Computed values

## AgInI2, sheet, +1.6% uniaxial strain along a shortest lattice vector
HSE06@PBE results
calculated minimum direct energy gap: 2.910 eV

## TaNbO5 [C2/m]
HSE06@PBE results
calculated minimum direct energy gap: 3.711 eV

## tetragonal lead titanate [P4mm, #99], biaxial ε$_{∥}$ = +1%, (110) plane
r²SCAN0 results
remark: doubtful: the step to a band edge, which was taken from another method's bands, may not hold here
calculated minimum direct energy gap: 4.685 eV

## half-Heusler TiCoSb [F-43m], +1.2% biaxial strain in the (111) plane
GW (G0W0 from PBE) results
calculated minimum direct energy gap: 1.915 eV

## tetragonal BeLiAs [P4/nmm, #129], biaxial ε$_{∥}$ = +2.25%, (110) plane
PBEsol+D3(BJ) results
calculated minimum direct energy gap: 1.263 eV

## rhombohedral InSc$_{2}$Y$_{2}$N$_{5}$ [R3m, #160]
RPBE results
calculated minimum direct energy gap: 1.242 eV

## NiO2, sheet
WC results
calculated minimum direct energy gap: 1.437 eV

## FeBr3 [R-3], +1.2% biaxial strain in the (0001) plane
HSE03 results
calculated minimum direct energy gap: 1.973 eV
largest single-site spin moment (m$_{max}$): 4.027 μB
measured: unstrained FeBr3 (R-3): ordered moment = 4.9 μB (single crystal, for Fe, 4.8 K, single-crystal neutron diffraction)

## TiZr3O8 [Pmmm]
PBE0 results
calculated minimum direct energy gap: 4.109 eV

## Ge2SnSiO8 [Immm], -1.6% biaxial strain in the (010) plane
PBE0@PBE results
calculated minimum direct energy gap: 4.924 eV

## tetragonal silica [I-4, #82], biaxial ε$_{∥}$ = +0.75%, (110) plane
DFT (PBE) results
calculated minimum direct energy gap: 5.582 eV
measured: unstrained SiO2 (P42/mnm): optical gap = 8.75 eV (single crystal, 290 K, optical absorption threshold)

## monoclinic Ge$_{2}$In$_{2}$STe$_{4}$ [Cm, #8]
HSE03 results
calculated minimum direct energy gap: 0.709 eV

## orthorhombic ordered PbS$_{0.5}$Se$_{0.5}$ [Pmm2, #25]
HSE06@PBE results
calculated minimum direct energy gap: 0.869 eV
measured: PbS0.5Se0.5 (alloy, Fm-3m): band gap = 0.33 eV (300 K)

## MoSSe, 2D form
DFT-LDA results
calculated minimum direct energy gap: 1.749 eV

## hexagonal ordered In$_{0.5}$Ga$_{0.5}$S$_{0.5}$Se$_{0.5}$ [P-6m2, #187], -3% strain applied along the [1-100] axis
rSCAN results
calculated minimum direct energy gap: 1.188 eV

## InCrO3 [Pna21], spins alternating (001) planes
DFT (PBE) results
calculated minimum direct energy gap: 0.694 eV

## tetragonal ordered Ge$_{0.25}$Si$_{0.75}$O$_{2}$ [P-4, #81], +1% strain applied along the [100] axis
GLLB-SC results
calculated minimum direct energy gap: 8.877 eV

## tetragonal hafnium oxide, -1.5% (001) biaxial strain, out-of-plane dimension fixed
SCAN results
calculated minimum direct energy gap: 5.380 eV
measured: unstrained HfO2 (phase not stated): smallest direct gap = 5.9 eV

## InGaAl2Se6 [R3], +2% uniaxial strain along [11-20], other dimensions held
HSE06@PBE results
remark: doubtful: the step to a band edge, which was taken from another method's bands, may not hold here
calculated minimum direct energy gap: 0.941 eV

## orthorhombic sodium nitrite [Imm2, #44], +0.8% strain applied along the [001] axis
HSE06@PBE results
calculated minimum direct energy gap: 4.567 eV
measured: unstrained NaNO2 (Imm2): optical gap = 3.14 eV (293.15 K, optical absorption edge)

## Sn2Si3Ge5 [I-4m2]
LAK results
calculated minimum direct energy gap: 0.542 eV

## SnGe4Si7 [Cm], +1.5% uniaxial strain along [010]
r2SCAN meta-GGA results
calculated minimum direct energy gap: 0.637 eV

## monoclinic NbNO [C2/m, #12]
DFT-LDA results
calculated minimum direct energy gap: 1.827 eV
measured: NbNO (P21/c): band gap = 2.1 eV (film)

## trigonal Al$_{3}$P$_{2}$As [P3m1, #156]
DFT-LDA results
calculated minimum direct energy gap: 2.412 eV